DFT results

Within DFT (PBEsol), monoclinic CdCu₃O₄ in Pm (remark: doubtful) is found to have a heat of formation of -0.58 eV per atom.
EuPd3P in P4/nmm was studied in PBE+U, where its heat of formation equals -0.80 eV per atom.
Within DFT (PBE), orthorhombic Ru₄IrNi₃ in Fmm2 (remark: doubtful: it includes the strain energy of another functional's geometry) is found to have a heat of formation of 0.12 eV per atom.
Within vdW-DF-cx, stannite-type Cu₂ZnSnS₄ is found to have a heat of formation of -0.59 eV per atom. As measured, Cu2ZnSnS4 (I-4) has a formation enthalpy of -467.6 kJ/mol.
Hf2NTe in Pmm2 was studied in DFT (LDA), where its heat of formation equals -0.94 eV per atom.
Within DFT (LDA), tetragonal Zn₃STe₂ in I4/mmm is found to have a heat of formation of -0.27 eV per atom.
Within DFT (LDA), rhombohedral Co₃GeSi₄ in R3 is found to have a heat of formation of -0.16 eV per atom.
cassiterite (SnO₂) was studied in DFT (PBE), where its heat of formation equals -1.64 eV per atom. Experiment gives it a formation enthalpy of -138.8 kcal/mol (rutile).
Within WC, luzonite-type In₃GaAs₄ in P-43m is found to have a heat of formation of -0.23 eV per atom.
trigonal W₂Mo₂S₅Se₃ in P3m1 was studied in RPBE (remark: doubtful: it includes the strain energy of another functional's geometry), where its heat of formation equals -0.63 eV per atom.
CsCl-type TiRu was studied in MACE-MPA-0 (machine-learned potential), where its heat of formation equals -0.77 eV per atom. As measured, it has a formation enthalpy of -154 kJ/mol (calorimetry).
rhombohedral Zr₂CN in R-3m was studied in DFT (LDA) (remark: doubtful: it includes the strain energy of another functional's geometry), where its heat of formation equals -1.58 eV per atom.
hexagonal CsLiO in P6₃/mmc was studied in DFT (PBE), where its heat of formation equals -1.17 eV per atom.
PdAuAg2 in Pmm2 was studied in r²SCAN+rVV10 (remark: doubtful: it includes the strain energy of another functional's geometry), where its heat of formation equals -0.09 eV per atom.
tetragonal AuGaS₂ in P4/nmm was studied in DFT (PBE) (remark: doubtful: it includes the strain energy of another functional's geometry), where its heat of formation equals -0.16 eV per atom.
Within DFT (PBE), tetragonal TiTaAl₂ in P4/mmm is found to have a heat of formation of -0.31 eV per atom.
NbPt2Se4Te2 in C2/m was studied in DFT (PBE) (remark: doubtful: it includes the strain energy of another functional's geometry), where its heat of formation equals -0.29 eV per atom.
Within SCAN, trigonal W₂SSe₃ in P-3m1 (P-3m1 site ordering, fraction of unlike pairs = 5%) (remark: doubtful: it includes the strain energy of another functional's geometry) is found to have a heat of formation of -0.59 eV per atom.
Within PET-OMat-S (machine-learned potential), tetragonal FePdCo₂ in P4/mmm is found to have a heat of formation of 0.02 eV per atom.
Within DFT (PBE), hexagonal Y₃Co₈Sn₄ in P6₃mc is found to have a heat of formation of -0.31 eV per atom.
rhombohedral Al₂RuFeO₆ in R3 was studied in DFT (r2SCAN) (remark: doubtful: it includes the strain energy of another functional's geometry), where its heat of formation equals -2.25 eV per atom.
Within MACE-MPA-0+D3(BJ) (machine-learned potential), tetragonal PbTiO₂Te in P4/mmm is found to have a heat of formation of -1.31 eV per atom.
Within r²SCAN+rVV10, Pb2ZrTiO6 in I4mm (remark: doubtful: it relaxed to a cell whose proportions differ from the given one's by over 8%) is found to have a heat of formation of -2.68 eV per atom.
tetragonal InAlO₃ in I4/mcm was studied in SevenNet-l3i5 (machine-learned potential), where its heat of formation equals -2.10 eV per atom.